{"formula": "Li2MgMnF6", "sg": "R3", "xc": "DFT (PBE)", "magnetic moment per atom [μB per atom]": 0.0}
{"formula": "Ba2Mn2Bi2O", "sg": "P63/mmc", "xc": "r2SCAN+rVV10", "magnetic moment per atom [μB per atom]": 0.0}
{"formula": "SrCaCo4As4", "sg": "Cmmm", "xc": "DFT (r2SCAN)", "ΔEf [eV atom⁻¹]": -0.6}
{"formula": "CrSb2", "sg": "Pnnm", "xc": "r2SCAN+rVV10", "largest local moment [μB]": 2.99, "saturation magnetic polarisation Js [T]": 0.00, "Fermi-level spin polarization magnitude [%]": 0.0, "energy gain of the FM state over the most stable alternative spin configuration [meV per magnetic atom]": -67, "lab value": "ordered moment 1.94 μB (for Cr, by neutron diffraction); CrSb2 (I4/mcm): saturation moment per atom 0.4 μB (saturation moment)"}
{"formula": "ThAl2", "sg": "Fd-3m", "xc": "DFT (r2SCAN)", "ΔEf [eV atom⁻¹]": -0.4, "lab value": "ThAl2 (P6/mmm): formation enthalpy -140 kJ/mol (298 K, direct synthesis calorimetry)"}
{"formula": "NiPd3S4", "sg": "P42/m", "xc": "DFT (r2SCAN)", "B0 [GPa]": 126}
{"formula": "KCuZnS2", "sg": "I-4m2", "xc": "hybrid DFT (HSE06)", "calculated smallest direct gap [eV]": 2.59}
{"formula": "FeGa2O3(PO4)", "sg": "Cm", "xc": "r2SCAN+U", "density [g/cc]": 4.53, "energy above the lowest-energy combination of other phases [meV per atom]": 10}
{"formula": "Sm2FeSbO7", "sg": "Imma", "xc": "r2SCAN+U", "remark": "4f moments left out", "largest local moment [μB]": 4.03, "saturation magnetic polarisation Js [T]": 0.00, "energy gain of the FM state over the most stable alternative spin configuration [meV per magnetic atom]": -60}
{"formula": "LiNi2AlO6", "sg": "C2/m", "xc": "DFT (r2SCAN)", "ΔEf [eV atom⁻¹]": -1.7}
{"formula": "MgTiN2", "sg": "R-3m", "xc": "TASK", "calculated energy difference ΔEg between the smallest direct and fundamental band gaps in TASK [eV]": 1.04}
{"formula": "zincblende CdTe", "xc": "the RPA on the volume (on PBEsol's orbitals)", "equilibrium volume V0 within the random phase approximation (RPA) [Å^3/atom]": 34.05, "lab value": "volume 34.01 Å³/atom (diffraction)"}
{"formula": "K2Te7", "sg": "R-3", "xc": "r2SCAN+rVV10", "mean atomic volume [Å^3/atom]": 35}
{"formula": "CsPbAs", "sg": "P63mc", "xc": "r2SCAN+rVV10", "magnetic moment per atom [μB per atom]": 0.0}
{"formula": "Li3AuS2", "sg": "Ibam", "xc": "r2SCAN+rVV10", "magnetic moment per atom [μB per atom]": 0.0}
{"formula": "NaCuGe2O6", "sg": "Cm", "xc": "r2SCAN+rVV10", "density [g/cc]": 4.58, "energy of cohesion [eV atom⁻¹]": 4.63}
{"formula": "CoTeO4", "sg": "I41md", "xc": "hybrid DFT (HSE06)", "calculated smallest direct gap [eV]": 0.62, "density [g/cc]": 6.27, "lab value": "CoTeO4 (dirutile-type monoclinic, P21/c): band gap 2.42 eV (optical absorption spectroscopy)"}
{"formula": "Cs2ClF", "sg": "R-3m", "xc": "r2SCAN+rVV10", "magnetic moment per atom [μB per atom]": 0.0}
{"formula": "CoFe4AlO8", "sg": "C2/m", "xc": "r2SCAN+U", "largest local moment [μB]": 3.92, "saturation magnetic polarisation Js [T]": 0.32, "energy gain of the FM state over the most stable alternative spin configuration [meV per magnetic atom]": -128}
{"formula": "NiCoMn2Se4", "sg": "P1", "xc": "DFT (r2SCAN)", "mean atomic volume [Å^3/atom]": 23}
{"formula": "LiCaN", "sg": "P63/mmc", "xc": "DFT (r2SCAN)", "ΔEf [eV atom⁻¹]": -0.7, "lab value": "LiCaN (Pnma): formation enthalpy -217 kJ/mol (powder, high-temperature oxide melt drop solution calorimetry)"}
{"formula": "Ba3I5Cl", "sg": "P2/m", "xc": "DFT (PBE)", "ΔEf [eV atom⁻¹]": -1.9}
{"formula": "TiVCo4Si2", "sg": "P4/mmm", "xc": "DFT (r2SCAN)", "ΔEf [eV atom⁻¹]": -0.6}
{"formula": "Rb2Pd3Se4", "sg": "Fmmm", "xc": "HSEsol", "magnetic moment per atom [μB per atom]": 0.0}